Computed values

When orthorhombic cadmium platinum oxide Cd2PtO4 in Pbam is calculated with HSE06 hybrid DFT (remark: without LO-TO splitting), the highest Γ-point phonon frequency is 624 cm-1.
We ran DFT (PBEsol) on orthorhombic SrLuAuSTe2 in Cmcm (remark: without LO-TO splitting) and found that its highest Γ-point phonon frequency is 237 cm-1.
We ran DFT (PBEsol) on tetragonal VNb2 intermetallic in I4/mmm (remark: without LO-TO splitting) and found that its highest Γ-point phonon frequency is 206 cm-1.
We ran DFT-LDA on Nb2VMn in Fm-3m (remark: without LO-TO splitting) and found that its highest Γ-point phonon frequency is 278 cm-1.
When cubic polonium dioxide in Fm-3m (under biaxial strain of +1% in the (001) plane) is calculated with SOGGA (remark: without LO-TO splitting), the highest Γ-point phonon frequency is 459 cm-1.
When rhombohedral LuInB2O6 in R-3 is calculated with PET-OMAD-S (machine-learned potential) (remark: without LO-TO splitting), the highest Γ-point phonon frequency is 1192 cm-1.
We ran HSE12s on tetragonal MoIr intermetallic in P4/mmm (remark: without LO-TO splitting) and found that its highest Γ-point phonon frequency is 173 cm-1.
We ran HSE06 hybrid DFT on monoclinic sodium nickel zinc oxide Na2NiZnO4 in P2/m (+2.4% strain along [100], no Poisson relaxation) (remark: without LO-TO splitting) and found that its highest Γ-point phonon frequency is 590 cm-1.
We ran r2SCAN meta-GGA on triclinic scandium dioxide in P-1 (remark: without LO-TO splitting) and found that its highest Γ-point phonon frequency is 1063 cm-1.
When trigonal HgCd2SSe2 in P3m1 is calculated with r2SCAN meta-GGA (remark: without LO-TO splitting), the highest Γ-point phonon frequency is 215 cm-1.
When Sc4AsSbBi2 in P2/m is calculated with PET-MAD-S 1.6 (machine-learned potential) (remark: without LO-TO splitting), the highest Γ-point phonon frequency is 235 cm-1.
When orthorhombic strontium oxide SrO3 in Aea2 is calculated with DFT (PBEsol) (remark: without LO-TO splitting), the highest Γ-point phonon frequency is 916 cm-1.
We ran DFT (PBEsol) on tetragonal manganese nickel silicide MnNiSi4 in P4/mmm (remark: without LO-TO splitting) and found that its highest Γ-point phonon frequency is 501 cm-1.
When monoclinic BaGeAs2O8 in C2/m (under biaxial strain of +1% in the (001) plane) is calculated with SevenNet-l3i5+D3(BJ) (machine-learned potential) (remark: without LO-TO splitting), the highest Γ-point phonon frequency is 878 cm-1.
When Cs5AgI4 in I4/mmm is calculated with DFT (PBEsol) (remark: without LO-TO splitting), the highest Γ-point phonon frequency is 71 cm-1.
We ran r2SCAN meta-GGA on rhombohedral rubidium vanadium chloride RbVCl6 in R-3 (remark: without LO-TO splitting) and found that its highest Γ-point phonon frequency is 347 cm-1.
When monoclinic barium copper silver oxide Ba2Cu3AgO4 in C2/m is calculated with r2SCAN meta-GGA (remark: without LO-TO splitting), the highest Γ-point phonon frequency is 621 cm-1.
When Pd3Zn in I4/mmm is calculated with HSE06 hybrid DFT (remark: without LO-TO splitting), the highest Γ-point phonon frequency is 214 cm-1.
When tetragonal BaMg2Cu2 intermetallic in I4/mmm (+1.5% strain along [001], no Poisson relaxation) is calculated with DFT (PBEsol) (remark: without LO-TO splitting), the highest Γ-point phonon frequency is 247 cm-1.
We ran r2SCAN meta-GGA on tetragonal Cd2GeSiAs4 in I-42m (remark: without LO-TO splitting) and found that its highest Γ-point phonon frequency is 383 cm-1.
When rhombohedral Cu2TeBr6 in R-3 (ε_[1-100] = -1.2%, uniaxial) is calculated with HSE06+D3 (remark: without LO-TO splitting), the highest Γ-point phonon frequency is 194 cm-1.
We ran HISS on φ-AgIn2 in I4/mcm (remark: without LO-TO splitting) and found that its highest Γ-point phonon frequency is 182 cm-1.
When GeSi5 in Imm2 (at 4 GPa) is calculated with r2SCAN meta-GGA (remark: without LO-TO splitting), the highest Γ-point phonon frequency is 531 cm-1.
We ran BEEF-vdW on Fr2Ga2Bi2O in C2/m (remark: without LO-TO splitting) and found that its highest Γ-point phonon frequency is 536 cm-1.
When TaAs in P-62m is calculated with SG4 (remark: without LO-TO splitting), the highest Γ-point phonon frequency is 281 cm-1. Measurements on TaAs (non-centrosymmetric body-centred tetragonal, I41md) find a highest zone-centre phonon of 260.9 cm⁻¹ (single crystal, 300 K, polarized Raman scattering).
When tetragonal MnPt8 intermetallic in I4/mmm (+4.5% shear deformation between [100] and [001]) is calculated with MACE-MPA-0 (machine-learned potential) (remark: without LO-TO splitting), the highest Γ-point phonon frequency is 208 cm-1.
We ran PET-OMat-S (machine-learned potential) on tetragonal hafnium palladium nickel germanide HfPdNi2Ge2 in P4mm (remark: without LO-TO splitting) and found that its highest Γ-point phonon frequency is 264 cm-1.
We ran DFT (PBEsol) on monoclinic indium aluminum antimonide In2AlSb3 in Cm (remark: without LO-TO splitting) and found that its highest Γ-point phonon frequency is 224 cm-1.
We ran r2SCAN meta-GGA on tetragonal Ti4Pt4In2BiSb in I-4 (remark: without LO-TO splitting) and found that its highest Γ-point phonon frequency is 259 cm-1.
We ran HSE06 hybrid DFT on orthorhombic B5N3PAs in Imm2 (+0.75% shear deformation between [001] and [100]) (remark: without LO-TO splitting) and found that its highest Γ-point phonon frequency is 1067 cm-1.
When chalcopyrite copper gallium sulfide is calculated with rev-vdW-DF2 (remark: without LO-TO splitting), the highest Γ-point phonon frequency is 340 cm-1. In experiments on CuGaS2 (I-42d), the highest zone-centre phonon is 372 cm⁻¹ (chalcopyrite, Raman spectroscopy).
We ran EAM (force field) on triclinic WMo2 intermetallic in P-1 (under biaxial strain of +3% in the (010) plane) (remark: without LO-TO splitting) and found that its highest Γ-point phonon frequency is 275 cm-1.